According to LDA, Cs2SnCl2I2 (I4/mmm) (+1.6% biaxial strain in the (100) plane) has a lowest optical phonon at the zone centre (negative if imaginary) of 25.87 cm⁻¹.
At the r2SCAN+rVV10 level, SnZr2S6 (C2/m) (fixed Zr2TiS6 cell) shows a lowest optical phonon at the zone centre (negative if imaginary) of 57.35 cm⁻¹.
According to SevenNet-l3i5 (machine-learned potential), Ti3C2N (P-3m1) (+2.4% uniaxial strain along [1-100]) has a lowest optical phonon at the zone centre (negative if imaginary) of 168.6 cm⁻¹.
At the MACE-MPA-0+D3(BJ) (machine-learned potential) level, Ga5InSb6 (P3m1) shows a lowest optical phonon at the zone centre (negative if imaginary) of 26.43 cm⁻¹.
At the GGA-PBEsol level, MgZn2SeTe2 (Imm2) (+4.5% shear strain between [100] and [010]) shows a lowest optical phonon at the zone centre (negative if imaginary) of 53.35 cm⁻¹, a mean electronic relative permittivity of 7.332 and a long-wavelength refractive index (mean over directions) of 2.708.
At the HSE06 level, Zn2AgCu2Ca (P-3m1) shows a lowest optical phonon at the zone centre (negative if imaginary) of 78.37 cm⁻¹.
According to PET-MAD-S 1.6 (machine-learned potential), Li3InAl2Te6 (I-4) has a lowest optical phonon at the zone centre (negative if imaginary) of 33.69 cm⁻¹.
According to r²SCAN, Co4IrTa (F-43m) has a lowest optical phonon at the zone centre (negative if imaginary) of 116.6 cm⁻¹.
At the GGA-PBEsol level, NbLiK2O4 (I-4) shows a lowest optical phonon at the zone centre (negative if imaginary) of 79.87 cm⁻¹, a mean electronic relative permittivity of 2.935, a long-wavelength refractive index (mean over directions) of 1.713 and a birefringence (extraordinary less ordinary index) of -0.016.
According to PET-OMat-S (machine-learned potential), Al7Ag (P4/mmm) has a lowest optical phonon at the zone centre (negative if imaginary) of 56.28 cm⁻¹.
At the GGA-PBEsol level, In2YRbCl6 (R3) shows a lowest optical phonon at the zone centre (negative if imaginary) of 42.31 cm⁻¹, a mean electronic relative permittivity of 3.351, a long-wavelength refractive index (mean over directions) of 1.831 and a birefringence (extraordinary less ordinary index) of -0.037.
At the PET-OMat-S (machine-learned potential) level, Fe2WZr (P4/mmm) shows a lowest optical phonon at the zone centre (negative if imaginary) of 99.45 cm⁻¹.
At the r²SCAN level, spinel Ge2SiN4 (+1% isotropic strain within the (111) plane) shows a lowest optical phonon at the zone centre (negative if imaginary) of 145.5 cm⁻¹, a mean lattice thermal conductivity at 300 K of 44.13 W/(m K), a lattice thermal conductivity across the c axis at 300 K of 43.58 W/(m K), a lattice thermal conductivity along the c axis at 300 K of 45.22 W/(m K) and a mean lattice thermal conductivity at 300 K with a single isotope of each element of 46.75 W/(m K).
At the r²SCAN level, Cd3HgS2Te2 (R3m) shows a lowest optical phonon at the zone centre (negative if imaginary) of 18.00 cm⁻¹.
According to r²SCAN, rhombohedral LaAlO3 (R-3c) (+1% uniaxial strain along [11-20]) has a lowest optical phonon at the zone centre (negative if imaginary) of 41.65 cm⁻¹, a mean lattice thermal conductivity at 300 K of 10.33 W/(m K), a lattice thermal conductivity across the c axis at 300 K of 10.20 W/(m K), a lattice thermal conductivity along the c axis at 300 K of 10.59 W/(m K) and a mean lattice thermal conductivity at 300 K with a single isotope of each element of 10.34 W/(m K). Experimentally, unstrained LaAlO3 (R-3c) has a thermal conductivity of 9 W/(m K) (295 K).
According to GGA-PBEsol, Mg6CuZn (I4/mmm) has a lowest optical phonon at the zone centre (negative if imaginary) of 58.34 cm⁻¹, a resistivity from phonons at 300 K (in the basal plane) of 6.315 μΩ cm, a resistivity from phonons at 300 K (along c) of 6.207 μΩ cm, an electron-phonon coupling constant λ of 0.364 and an electrons' mean free path at 300 K of 15.12 nm.